compound	space group	system	theory	remark	result	experiment
Ga$_2$SSe$_2$ (010) surface	Cm, no. 8	7.5 Å film	HSE12s	-	ionization potential (IP) 6.8 eV	-
ScSi$_2$TaO$_8$	I-4, no. 82	neutral tantalum antisite on the silicon site (site 1 of 2), 24-atom cell	M05-2X	-	calculated largest gap near E$_F$ 4.946 eV; calculated occupied-unoccupied gap 0.000 eV; net μ$_{spin}$ per cell 1 μ_B; maximum local spin moment 0.385 μ_B	-
MoIrO$_5$	Amm2, no. 38	tantalum-on-molybdenum substitution, 1 in 4	mBEEF	doubtful: the average over energy may be far from the value at the Fermi level itself, and can even change the other way	N(E) within ~0.4 eV of E$_F$ 0.262 states/eV per atom	-
NbZrHfS$_6$	P312, no. 149	freestanding sheet, 2 layers	HSE06+D3(BJ)	-	N(E) within ~0.2 eV of E$_F$ 0.393 states/eV per atom	-
Al$_3$Zn$_4$AgBa$_2$	P-4m2, no. 115	neutral silver vacancy defect, 40-atom cell	HSE06	-	N(E) within ~0.4 eV of E$_F$ 0.427 states/eV per atom	-
Ag7In6	R-3m	(10-11) surface, 9.6 Å film	r²SCAN	-	average nearest-neighbor distance ⟨d$_{NN}$⟩ 2.844 angstrom; separation of the film's two opposite outermost atomic planes 9.533 angstrom; minimum interatomic distance 2.774 angstrom	-
SmScO3	Pnma	(100) surface, 8.6 Å film	PET-OMat-S (machine-learned potential)	-	surface energy γ 1.2 J/m2	-
molybdic oxide-II	P2$_1$/m, no. 11	-	r2SCAN+rVV10	-	lattice constant a 3.906 angstrom; lattice parameter b 3.677 angstrom; c-axis length 7.072 angstrom	a = 3.954, b = 3.687, c = 7.095 Å (on the paper's own axes)
Ba3Se2Po	P-3m1	neutral H interstitial, 24-atom cell	optB88-vdW	doubtful: the moment doesn't fit the electron count, so bands are partly filled on this k-mesh	net μ$_{spin}$ per cell 0.782 μ_B; maximum local spin moment 0.124 μ_B	-
InPd$_2$Sb	P2$_1$/c, no. 14	-	PET-MAD-S 1.6 (machine-learned potential)	-	cell volume per atom 20 Å³/atom	-
RuFeTe4	P2/m, #10	-	vdW-DF2	-	calculated occupied-unoccupied gap 0.092 eV	-
Sc2CuS	-	(110) film, about 10 Å thick (on the ordered crystal's own axes), with Y for the outermost Sc	PBEsol	-	average nearest-neighbor distance ⟨d$_{NN}$⟩ 2.505 angstrom; z$_{max}$ − z$_{min}$ of the atomic positions 10.10 angstrom; shortest interatomic distance between a substituted site and the remainder of the film 2.614 angstrom	-
NbMo	Pm-3m	(110) surface, 13.6 Å film	r²SCAN	-	calculated band gap 0.0 eV	-
Ba$_2$PoMnO$_6$ (110) surface	Fm-3m, no. 225	11.6 Å film	PBEsol	not the ground state	surface energy γ 1.1 J/m2	-
Pd7Al	Fm-3m	neutral Pd vacancy (next to 12 Pd), 32-atom cell	r²SCAN	-	N(E) within ~0.4 eV of E$_F$ 1.091 states/eV per atom	-
aluminium (10-11) surface	R-3m, no. 166	12.2 Å film	HSE06	-	calculated band gap 0.0 eV	bulk Al (Fm-3m): band gap = 0 eV (a metal, no gap)
RhV$_7$	I4/mmm, no. 139	chromium-on-vanadium substitution (next to 1 Rh and 13 V), 1 in 28	r²SCAN	-	N(E) within ~0.4 eV of E$_F$ 0.924 states/eV per atom	-
gadolinium titanate	Fd-3m, no. 227	europium-on-gadolinium substitution, 1 in 8	HSEsol	doubtful	calculated largest gap near E$_F$ 3.353 eV	undoped Gd2Ti2O7 (cubic pyrochlore, Fd-3m): band gap = 3.5 eV
InCaN	-	(100)-oriented slab, about 11 Å thick (on the ordered crystal's own axes), with Hg for the outermost In	PBEsol	-	work function φ 3.6 eV	-
ordered Ta$_{0.5}$Nb$_{0.5}$Au (010) surface	Cmm2, no. 35	4.2 Å film	optB88-vdW	-	work function φ 4.5 eV	-
Sn$_2$GaPd$_9$	P4/mmm, no. 123	-	HISS	-	N(E) within ~0.4 eV of E$_F$ 0.391 states/eV per atom; arithmetic mean of the Voigt and Reuss shear moduli 55.34 GPa; Young's modulus E in the Hill approximation 149.7 GPa; elastic tensor component C$_{11}$ 218.6 GPa; elastic tensor component C$_{12}$ 146.1 GPa; elastic tensor component C$_{13}$ 142.8 GPa	-
tetragonal BrCl2RbSr	P4/mbm, #127	(101) surface plane, film thickness 4.7 Å	r²SCAN	-	ionization potential (IP) 7.0 eV	-
CaNiF6	R-3	Cl substituting for F, 1 in 24	r2SCAN+rVV10	-	ΔE$_{sub}$ 1.9 eV	-
Pd$_4$La$_3$	P2$_1$/m, no. 11	neutral palladium vacancy defect (next to 6 La and 3 Pd), 28-atom cell, La-rich	SevenNet-l3i5 (machine-learned potential)	-	defect formation energy 0.0 eV	-